Simulation summary

Formula; Symmetry; Case; measured; Method; Remark; Calculated VBM–CBM gap [eV]
NaYSeTe; I212121; -0.8% biaxial strain in the (001) plane; -; r²SCAN; -; 2.7
orthorhombic RbKAuAs; Ama2, no. 40; -; -; HSE06; -; 1.6
cubic Ca₂AlTaO₆; Fm3̄m, no. 225; -; -; LDA; -; 3.5
Ca2Rh3Pd; R-3m; -; -; HSE06; -; 0.0
wurtzite cadmium sulfide; -; -; band gap 2.42 eV (hexagonal); B3LYP; -; 2.5
Cu2SnTe3; Imm2; -0.8% biaxial strain in the (001) plane; -; HSE12s; doubtful; 0.4
tetragonal Cu₄Zn₂Al; I4/mmm, no. 139; -; -; HISS+SOC; -; 0.0
triclinic Mg₃Hf₄Zr₂; P1̄, no. 2; 1 GPa; -; HISS; -; 0.0
monoclinic Hf₄NbVC₆; C2/m, no. 12; -; -; PBEsol; -; 0.0
monoclinic ordered CdSiP₁.₅Sb₀.₅; C2, no. 5; -; -; r²SCAN+rVV10; -; 1.1
BaGeF6; R-3; -; -; r²SCAN; -; 7.3
Al3B3P4As2; P3m1; -; -; WC; -; 0.3
monoclinic ordered MoTe₀.₅Se₁.₅; C2/m, no. 12; -; MoTe0.5Se1.5 (alloy, P63/mmc): optical gap 1.42 eV (1 layer, photoluminescence peak); HSE06+D3(BJ); -; 0.9
zinc telluride; -; +2.4% [110] uniaxial strain; unstrained ZnTe (F-43m): band gap 2.39 eV (2 K); SCAN; -; 1.4
Cu2ZnSiS4; Pmn21; +2.25% uniaxial strain along [001], other dimensions held; unstrained Cu2ZnSiS4 (orthorhombic, wurtzite-derived, Pmn21): band gap 3.04 eV; GW (G0W0@r²SCAN); -; 2.2
rhombohedral KNbS₃; R3̄, no. 148; -; -; PBEsol; -; 1.3
orthorhombic TiPtZn; Cmcm, no. 63; -; -; HSE06; -; 0.0
orthorhombic Hf₂ZrMoC₄; Pmmm, no. 47; with the lattice vectors of Ti₂ZrMoC₄; -; HISS; -; 0.0
tetragonal W₂IrNiCu₂Al₂; P4̄m2, no. 115; -; -; HSE06; -; 0.0
tetragonal Rb₂CuF₅; P4/mmm, no. 123; -; -; MGGAC; not the ground state; 0.4
SrB2S4; Cccm; -; -; r²SCAN; -; 2.7
zinc selenide; -; +5.4% shear, axes [110] and [001]; unstrained ZnSe (F-43m): band gap 2.8 eV (0 K); PBEsol; -; 1.1
K2HSeI; P21/m; -; -; DD-RSH-CAM; -; 5.8
3R-molybdenum ditelluride; -; +3% (0001) biaxial strain; unstrained MoTe2 (2H, P63/mmc): band gap 1.0 eV (indirect, bulk); B3LYP; -; 1.2
BaMg2P2; P-3m1; -; -; DD-RSH-CAM; -; 1.9
FeGe2; Fmmm; -; FeGe2 (I4/mcm): band gap 0 eV (metallic, no gap); HSE06; -; 0.0
Ca2Pd2Zn; Immm; -; -; HSE06; -; 0.0
cubic Sr₂AlVO₆; Fm3̄m, no. 225; -; -; HSEsol; -; 2.6
monoclinic Au₂SnSb₂; C2/m, no. 12; -; -; HSE06; -; 0.0
triclinic Cu₂HgSnSeSTe₂; P1, no. 1; -; -; r²SCAN+SOC; -; 0.0
orthorhombic BaCu₂GeSe₄; I222, no. 23; +1.5% (001) biaxial strain; unstrained BaCu2GeSe4 (trigonal, P31): band gap 1.88 eV (single crystal); LDA; -; 0.0
vacancy-ordered double perovskite Cs2TeBr6; Fm-3m; on the lattice of Cs2TeCl6; unstrained Cs2TeBr6 (Fm-3m): optical gap 2.2 eV (optical); HSE06; -; 2.5